{"formula": "monoclinic Bi₂Sb₂STe₅", "sg": "Cm", "xc": "PBE0", "calculated widest gap near the Fermi level [eV]": 1.313, "calculated gap between filled and empty levels [eV]": 1.313}
{"formula": "trigonal CoS₂O₆F₂", "sg": "P3̄", "xc": "HSE06 hybrid DFT", "calculated widest gap near the Fermi level [eV]": 4.891, "calculated gap between filled and empty levels [eV]": 4.891, "largest spin moment on one atom [μB]": 2.732}
{"formula": "NaYO2", "sg": "C2/c", "case": "neutral Na vacancy (site 2 of 2), 32-atom cell", "xc": "SOGGA", "calculated widest gap near the Fermi level [eV]": 4.235, "calculated gap between filled and empty levels [eV]": 0.000}
{"formula": "orthorhombic Li₂ZnGeO₄", "sg": "Pmn2₁", "case": "neutral vacant Li site, simulation box of 32 atoms", "xc": "HSE06 hybrid DFT", "calculated widest gap near the Fermi level [eV]": 4.237, "calculated gap between filled and empty levels [eV]": 0.286, "net spin moment of the cell [μB]": 1, "largest spin moment on one atom [μB]": 0.404}
{"formula": "monoclinic Mg₂Pb₃S₅", "sg": "C2/m", "case": "neutral S antisite on the Pb site (site 2 of 2), simulation box of 40 atoms", "xc": "HSE06 hybrid DFT", "calculated widest gap near the Fermi level [eV]": 1.152, "calculated gap between filled and empty levels [eV]": 1.152}
{"formula": "orthorhombic CsAlH₂", "sg": "Cmcm", "case": "neutral vacant H site, simulation box of 64 atoms", "xc": "HSE06 hybrid DFT", "calculated widest gap near the Fermi level [eV]": 1.412, "calculated gap between filled and empty levels [eV]": 1.412, "net spin moment of the cell [μB]": 1, "largest spin moment on one atom [μB]": 0.107}
{"formula": "CsSrCO3F", "sg": "Amm2", "case": "La substituting for Sr, 1 in 4", "xc": "HSE06 hybrid DFT", "remark": "doubtful: the moment doesn't fit the electron count, so bands are partly filled on this k-mesh", "calculated widest gap near the Fermi level [eV]": 6.067, "calculated gap between filled and empty levels [eV]": 0.000, "net spin moment of the cell [μB]": 0.750, "largest spin moment on one atom [μB]": 0.328}
{"formula": "tetragonal CuPS₃", "sg": "P4₂/mnm", "case": "Se-for-S substitution (2-fold site), 1-in-24 replacement", "measured": "undoped CuPS3 (P42/mnm): band gap = 2.2 eV (298 K, UV-vis diffuse reflectance)", "xc": "GAM", "calculated widest gap near the Fermi level [eV]": 1.271, "calculated gap between filled and empty levels [eV]": 1.271}
{"formula": "Zn4HfSnO8", "sg": "P2/m", "case": "neutral O vacancy (next to 1 Hf and 2 Zn), 28-atom cell", "xc": "DD-RSH-CAM", "calculated widest gap near the Fermi level [eV]": 2.680, "calculated gap between filled and empty levels [eV]": 2.680}
{"formula": "orthorhombic GeSiCSn", "sg": "I2₁2₁2₁", "case": "neutral Ge antisite on the Sn site, simulation box of 32 atoms", "xc": "DFT (PBEsol)", "calculated widest gap near the Fermi level [eV]": 0.374, "calculated gap between filled and empty levels [eV]": 0.374}
{"formula": "orthorhombic Al₄PAsSb₂", "sg": "Amm2", "case": "Se-for-P substitution, 1-in-4 replacement", "xc": "PBEsol+D3(BJ)", "calculated widest gap near the Fermi level [eV]": 0.477, "calculated gap between filled and empty levels [eV]": 0.000}
{"formula": "tetragonal Li₂InAlSe₄", "sg": "I4̄2m", "case": "neutral vacant In site, simulation box of 40 atoms", "xc": "HSE06 hybrid DFT", "remark": "doubtful", "calculated widest gap near the Fermi level [eV]": 1.126}